{"compound": "LiNbO3-type TiMgO3", "space_group": "R3c", "system": "-1% strain applied along the [0001] axis", "method": "GGA-PBEsol", "theoretical smallest direct gap [eV]": 3.599, "observed": "unstrained TiMgO3 (geikielite, R-3): band gap = 3.7 eV"}
{"compound": "InAl5As4P2", "space_group": "P3m1", "method": "SOGGA11-X", "theoretical smallest direct gap [eV]": 4.171}
{"compound": "Zn3CdO4", "space_group": "Pmm2", "method": "LDA", "theoretical smallest direct gap [eV]": 0.206, "observed": "Zn3CdO4 (alloy, P63mc): band gap = 2.46 eV (film, near-band-edge luminescence)"}
{"compound": "Li3SiF7", "space_group": "Cm", "method": "GW (G0W0@r²SCAN)", "theoretical smallest direct gap [eV]": 12.30}
{"compound": "CdCu2GeSSe3", "space_group": "Cm", "system": "under 3 GPa pressure", "method": "HSE", "theoretical smallest direct gap [eV]": 1.202}
{"compound": "In2SeS", "space_group": "Cm", "system": "-2% strain applied along the [010] axis", "method": "DD-r²SCANH", "theoretical smallest direct gap [eV]": 2.341}
{"compound": "AgCaPO4", "space_group": "I-4", "method": "B1WC", "theoretical smallest direct gap [eV]": 4.425}
{"compound": "AuCuRb2C4", "space_group": "Pmmm", "system": "under 0.5 GPa pressure", "method": "Hartree-Fock+SOC", "remark": "doubtful: the step to a band edge, which was taken from another method's bands, may not hold here", "theoretical smallest direct gap [eV]": 9.217}